First-principles data

Formula; Space group; Case; Method; Remark; Result; lab value
tetragonal LiCuH2; I-42d, no. 122; -; LDA; -; CBM effective mass 0.61 m0; -
monoclinic Nb3AsP2; C2, no. 5; biaxial ε_∥ = +2.4%, (100) plane; HSE03; -; calculated VBM–CBM gap 0.00 eV; -
cubic ZnCd3O4; P-43m, no. 215; biaxial ε_∥ = -1%, (001) plane; WC; -; calculated VBM–CBM gap 0.00 eV; unstrained ZnCd3O4 (alloy, Fm-3m): optical gap = 2.8 eV
zinc-blende hafnium nitride; -; -; LDA; -; formation energy from the elements -1.79 eV per atom; HfN (cubic, Fm-3m): formation enthalpy = -88.24 kcal/mol
rhombohedral LaFeAl2O6; R32, no. 155; -; PBE; not the ground state; CBM effective mass 1.77 m0; -
monoclinic Al2TaSbO8; Cm, no. 8; -; PET-OMat-S (machine-learned potential); -; "polycrystalline shear modulus in the Voigt-Reuss-Hill approximation 77.37 GPa; aggregate Young's modulus Y (VRH) 202.0 GPa; VRH Poisson's ratio 0.306; aggregate compressional wave velocity V_P 7.069 km/s; S-wave velocity of the polycrystalline material 3.740 km/s; Debye temperature derived from elastic moduli 541.8 K"; -
rhombohedral VNbSiN; R3m, no. 160; pressurized to 3 GPa; r2SCAN; -; "unit cell dimension a 2.966 Å; cell length c 19.46 Å; ρ_calc 6.250 g/cm³; mean nearest-neighbor separation 2.187 Å; shortest V nearest-neighbour distance 1.966 Å; distance from vanadium to the furthest atom in its first coordination sphere 1.966 Å"; -
monoclinic Pb7S5Te2; C2/m, no. 12; -0.75% [010] uniaxial strain; PBEsol; -; "strain energy 0.280 meV per atom; axial stress under uniaxial loading (tensile positive) -0.436 GPa"; -
tetragonal RbYCdN2; P-4m2, no. 115; -; PBEsol; -; mean atomic volume 22.9 Å³ per atom; -
orthorhombic Ta2NbN3; Pmm2, no. 25; -; PET-OMat-S (machine-learned potential); -; "polycrystalline shear modulus in the Voigt-Reuss-Hill approximation 174.5 GPa; aggregate Young's modulus Y (VRH) 438.4 GPa"; -
tetragonal PbSn4Te5; I4/mmm, no. 139; +1% [100] uniaxial strain; PBE; doubtful: the gap is so narrow that the bands may be crossed or inverted; calculated smallest valence-to-conduction band gap at the same k-point 0.193 eV; -
monoclinic bismuth antimonide; P2/c, no. 13; biaxial ε_∥ = -1%, (001) plane; PBEsol; -; "strain energy 2.567 meV per atom; average in-plane stress (tensile positive) -1.309 GPa"; -
sinoite (disilicon dinitride oxide); -; -; PBE; -; harmonic average of the effective mass of holes over crystal directions 2.357 m0; -
orthorhombic SrCaAsI; Pmm2, no. 25; ε_biax = +1% in the (001) plane, all other strains zero; LAK; -; calculated smallest valence-to-conduction band gap at the same k-point 1.449 eV; -
tetragonal yttrium niobate; P-4m2, no. 115; -; GW (G₀W₀@PBE); -; calculated VBM–CBM gap 2.77 eV; YNbO4 (C2/c): band gap = 4.1 eV (powder, absorption edge and luminescence excitation)
rhombohedral InGaAs2; R-3m, no. 166; biaxial ε_∥ = -0.8%, (0001) plane; PBE; -; "DOS within ~0.2 eV of E_F 0.577 states/eV per atom; mean Fermi velocity ⟨v_F⟩ 7.460 10⁵ m/s; strain energy 0.569 meV per atom; average in-plane stress (tensile positive) -0.504 GPa"; -
monoclinic IrCoNi2Si4; Pm, no. 6; biaxial ε_∥ = +1.2%, (001) plane; PET-MAD-S 1.6 (machine-learned potential); -; "strain energy 3.349 meV per atom; average in-plane stress (tensile positive) 3.509 GPa"; -
tetragonal Zn5S3Te2; I-4m2, no. 119; -; PBEsol+D3(BJ); without LO-TO splitting; maximum zone-center phonon frequency (no LO-TO splitting) 313 cm⁻¹; -
α-iron; -; -; AM05; -; net magnetic moment μ 2.10 Bohr magnetons per atom; saturation moment per atom = 2.22 μB (ground state)
orthorhombic HfTaN2; Amm2, no. 38; +2% [001] uniaxial strain; PET-OMat-S (machine-learned potential); -; "strain energy 5.947 meV per atom; axial stress under uniaxial loading (tensile positive) 8.514 GPa"; -
SnGe3; Cmcm; -; r2SCAN; -; calculated VBM–CBM gap 0.00 eV; -
orthorhombic Fe5CoB6; Amm2, no. 38; -; PET-OMat-S (machine-learned potential); -; "polycrystalline shear modulus in the Voigt-Reuss-Hill approximation 146.8 GPa; aggregate Young's modulus Y (VRH) 369.8 GPa"; -
tetragonal Mo5Si3; I4/mcm; +1% biaxial strain in the (001) plane; MACE-MPA-0 (machine-learned potential); -; "strain energy 4.775 meV per atom; average in-plane stress (tensile positive) 5.244 GPa"; -
orthorhombic PdNiGe2; Pmn21, no. 31; -1% [001] uniaxial strain; PET-MAD-S 1.6 (machine-learned potential); -; mean atomic volume 14.8 Å³ per atom; -